First-principles data

When HfS2 (space group R-3m) (+1% uniaxial strain along [0001], other dimensions held) is calculated with revTPSS, the calculated band gap is 1.11 eV. When HfS2 (P-3m1) is measured, the band gap is 2.06 eV (an indirect gap, at 20 K, by optical transmittance and thermoreflectance, on a single crystal).
When Ti3AlC (space group Pm-3m) (under uniaxial strain of +2.25% in the [110] direction, other dimensions fixed) is calculated with HSE06, the calculated band gap is 0.00 eV.
When La2LuScO6 (space group P21/c) is calculated with DD-RSH-CAM, the calculated band gap is 7.72 eV.
We ran r2SCAN on ZnO (space group P42/mnm) and found that its calculated band gap is 1.21 eV. Measurements on ZnO (P63mc) find a band gap of 3.44 eV.
When Cu6SnTeSe4S4 (space group Imm2) is calculated with HSE06 (remark: doubtful), the calculated band gap is 0.46 eV.
We ran r2SCAN on AlAs (space group P42/mnm) and found that its calculated band gap is 1.78 eV. In the lab, AlAs (F-43m) shows a band gap of 2.2 eV (0 K).
When BaSrSi4 (space group Immm) is calculated with HISS, the calculated band gap is 0.00 eV.
When CsRbCa2Bi2 (space group P4mm) is calculated with RS-DDH, the calculated band gap is 1.60 eV.
When Ba2Co2Zn (space group R-3m) is calculated with HSEsol, the calculated band gap is 0.00 eV.
When Hf2NbSe2Te4 (space group P3m1) (+0.5% strain applied along the [11-20] axis) is calculated with rVV10, the calculated band gap is 0.00 eV.
When GeSi7C8 (space group F-43m) is calculated with PBEsol+D3(BJ), the calculated band gap is 1.33 eV.
We ran r2SCAN on Cs2AuBr (space group P4/mmm) and found that its calculated band gap is 2.62 eV.
When InGaSSe (space group Pmn21) is calculated with N12-SX, the calculated band gap is 2.02 eV.
When Al2SnTe (space group I-42d) is calculated with GW (G0W0@HSE06), the calculated band gap is 1.87 eV.
When TaNbSi2C4 (space group P3m1) (ε_biax = -4.5% in the (10-10) plane, all other strains zero) is calculated with HSE12s, the calculated band gap is 0.00 eV.
We ran PBEsol+D3 on InAl2P3 (space group I-4m2) (-1% biaxial strain parallel to (001)) and found that its calculated band gap is 1.36 eV.
When MnCo2Sn (space group Fm-3m) (+3% biaxial strain in the (001) plane, other dimensions held) is calculated with PBEsol+SOC, the calculated band gap is 0.00 eV.
We ran r2SCAN on MnF3 (space group R-3c) (on the lattice of CoF3) and found that its calculated band gap is 0.00 eV.
We ran MS-B86bl on CuPt-type PdAg and found that its calculated band gap is 0.00 eV.
We ran HSE06 on Co3PtAl4 (space group R3) and found that its calculated band gap is 0.00 eV.
When titanite-type CaSi2O5 (space group C2/c) is calculated with AM05, the calculated band gap is 5.10 eV.
When Cu4Si (space group I4/m) (+1.5% uniaxial strain along [001]) is calculated with r2SCAN, the calculated band gap is 0.00 eV.
We ran HSE06 on InGeGaSe3 (space group Fmm2) and found that its calculated band gap is 0.00 eV.
We ran HSE06 on KTaF6 (space group R-3m) (on the lattice of TlTaF6) and found that its calculated band gap is 8.42 eV.
When KAuC2 (space group P4/mmm) is calculated with HSE06, the calculated band gap is 2.77 eV.
We ran SCAN+rVV10 on SrMg2SnSi (space group I4mm) and found that its calculated band gap is 0.00 eV.
We ran r2SCAN on Rb2NbSeCl5 (space group I4mm) (at 6 GPa) and found that its calculated band gap is 1.50 eV.
We ran r2SCAN on Al2S3 (space group I41md) and found that its calculated band gap is 3.69 eV. In the lab, Al2S3 (α, P61) shows a band gap of 4.1 eV (300 K).
We ran N12 on TiZrTa2Si2 (space group I4mm) and found that its calculated band gap is 0.00 eV.
When PdGaAl (space group F-43m) is calculated with r2SCAN, the calculated band gap is 0.00 eV.
We ran r2SCAN on Sc2ZrAg3 (space group P4/mmm) and found that its calculated band gap is 0.00 eV.
We ran HSE06 on Li2ZnSnSeTe3 (space group Cm) and found that its calculated band gap is 1.29 eV.